DFT results

Q: What does PBEsol give for a PbClBr(010) slab (space group Pnma, no. 62) (9.1 Å film)?
A: The electron affinity is 3.64 eV.

Task: estimate the PBEsol result for neutral v_V in VAu3 (space group I4/mmm, no. 139) (32-atom cell).
Answer: density of states within about 0.4 eV of the Fermi level 0.868 states/eV per atom, spin polarisation near the Fermi level 9.25 %, net spin moment of the cell 2.948 μB and largest spin moment on one atom 2.219 μB

Q: What does SCAN give for Ni2AgAl3 (space group P3m1, no. 156)?
A: The density of states within about 0.4 eV of the Fermi level is 0.464 states/eV per atom.

Task: estimate the HSE06 result for a (101) film of Hf5AlPb2 (about 7 Å thick).
Answer: computed band gap 0.00 eV

Q: What does OFR2 give for TiNi3Zn2 (space group P4/mmm, no. 123)?
A: The density of states within about 0.2 eV of the Fermi level is 0.666 states/eV per atom.

Task: estimate the SOGGA result for Pt substituting for Ni in RhNiSi2 (space group P4mm) (1 in 8).
Answer: density of states within about 0.4 eV of the Fermi level 0.378 states/eV per atom

Task: estimate the PBEsol result for TiIr2In (space group I4/mmm, no. 139).
Answer: bulk modulus 233 GPa

Q: What does HSE06 give for Cr3AgO8 (space group P-1, no. 2)?
A: The lattice constant a is 5.085 Å, the lattice constant b is 5.084 Å and the lattice constant c is 7.209 Å.

Q: What does PBEsol give for MnS (space group Cmc2_1, no. 36)?
A: The lattice constant a is 3.813 Å, the lattice constant b is 6.411 Å and the lattice constant c is 6.318 Å.

Q: What does PBEsol give for a (010) film of Zr2PtGe (about 8 Å thick (on the ordered crystal's own axes), with Pd for the outermost Pt)?
A: The density of states within about 0.2 eV of the Fermi level is 0.825 states/eV per atom.

Q: What does rev-vdW-DF2 give for S_Te (next to 1 Hg and 3 Mg) in MgHg3SeTe3 (space group R3m, no. 160) (1 in 12) (remark: doubtful: it includes the strain energy of another functional's geometry)?
A: The substitution energy is -0.85 eV.

Q: What does PBEsol give for an UPt3(0001) slab (space group P6_3/mmc, no. 194) (5.0 Å film)?
A: The density of states within about 0.2 eV of the Fermi level is 1.864 states/eV per atom, the spin polarisation near the Fermi level is 81.82 % and the largest spin moment on one atom is 1.460 μB.

Task: estimate the DD-RSH-CAM result for neutral Pb_I (site 1 of 3) in Pb4AsI5 (space group P-1, no. 2) (30-atom cell) (remark: doubtful).
Answer: net spin moment of the cell 1 μB and largest spin moment on one atom 0.190 μB

Task: estimate the BEEF-vdW result for a neutral Cu vacancy in Cu2ZnGaTe4 (space group I-42m) (32-atom cell).
Answer: density of states within about 0.4 eV of the Fermi level 0.515 states/eV per atom

Q: What does HISS give for a Ga2PBi(110) slab (space group I-42d, no. 122) (6.2 Å film)?
A: The electron affinity is 4.47 eV.

Q: What does optB88-vdW give for Ag2CrBr6 (space group R-3, no. 148)?
A: The density of states within about 0.2 eV of the Fermi level is 1.016 states/eV per atom, the spin polarisation near the Fermi level is 26.36 % and the largest spin moment on one atom is 2.862 μB.

Task: estimate the r²SCAN result for AgMnO4 (space group P2_1/c, no. 14).
Answer: shortest distance between two atoms 1.594 Å

Q: What does PBEsol give for neutral H_i in K2Mn3S4 (space group P2/c, no. 13) (36-atom cell) (remark: not the ground state; doubtful: the moment doesn't fit the electron count, so bands are partly filled on this k-mesh)?
A: The net spin moment of the cell is 58.51 μB and the largest spin moment on one atom is 4.201 μB.

Q: What does r²SCAN give for neutral Zr_V in ZrVSe4 (space group P2_1, no. 4) (24-atom cell)?
A: The density of states within about 0.4 eV of the Fermi level is 0.283 states/eV per atom, the spin polarisation near the Fermi level is 55.12 %, the net spin moment of the cell is 3.258 μB and the largest spin moment on one atom is 1.523 μB.

Task: estimate the SCAN+rVV10 result for a CsSrBr3(11-20) slab (space group R3c, no. 161) (8.4 Å film) (remark: doubtful: it includes the strain energy of another functional's geometry).
Answer: surface energy 0.28 J/m²

Task: estimate the optPBE-vdW result for Li_Ag in BaSr2Ag6 (space group P6/mmm, no. 191) (1 in 18) (remark: doubtful: it includes the strain energy of another functional's geometry).
Answer: substitution energy 0.24 eV

Task: estimate the MS1 result for Pd3As (space group P1, no. 1).
Answer: density of states within about 0.4 eV of the Fermi level 0.423 states/eV per atom

Task: estimate the HSE06 result for Ga substituting for Ag in PtAg3 (space group Pm-3m) (1 in 24).
Answer: substitution energy -1.37 eV

Task: estimate the LDA result for a CeHg(110) slab (space group Pm-3m, no. 221) (8.0 Å film) (remark: doubtful: it includes the strain energy of another functional's geometry).
Answer: surface energy 0.97 J/m²

Task: estimate the r²SCAN result for neutral Co_Zn in CoPd6Zn (space group P4/mmm, no. 123) (32-atom cell).
Answer: net spin moment of the cell 16.54 μB and largest spin moment on one atom 2.312 μB

Task: estimate the r²SCAN result for Mg4CdBeS3Te3 (space group Cm, no. 8).
Answer: volume 26.2 Å³ per atom

Task: estimate the LDA result for neutral Al_Ni (next to 6 Al and 4 Ni) in CaNi5Al7 (space group Imm2, no. 44) (26-atom cell, from the pure elements) (remark: doubtful: it includes the strain energy of another functional's geometry).
Answer: defect formation energy -0.32 eV

Task: estimate the HSE06 result for a La6NiSn2(111) slab (space group Fm-3m, no. 225) (5.9 Å film) (remark: doubtful: it includes the strain energy of another functional's geometry).
Answer: surface energy 0.64 J/m²

In experiments on bulk BaCrO4 (Pnma), the band gap is 2.63 eV (powder, UV-visible diffuse reflectance).
Q: What does r²SCAN give for a BaCrO4(110) slab (space group I4_1/amd, no. 141) (8.3 Å film)?
A: The computed smallest direct gap is 2.613 eV.

Q: What does PBEsol give for Cd_Al (site 2 of 2) in Sc9Al3N2 (space group P-3m1, no. 164) (1 in 6)?
A: The density of states within about 0.4 eV of the Fermi level is 0.726 states/eV per atom.

Q: What does HSE06 give for HgZn2Te3 (space group Cc, no. 9)?
A: The lattice constant a is 7.684 Å, the lattice constant b is 13.33 Å, the lattice constant c is 7.683 Å, the density is 6.388 g/cm³, the mean distance to the nearest neighbour is 2.687 Å and the β of the conventional cell is 109.3 °.

Q: What does HSE12s give for Si_B (site 5 of 7) in B7N5P2 (space group R3m, no. 160) (3.57% Si)?
A: The density of states within about 0.4 eV of the Fermi level is 0.073 states/eV per atom.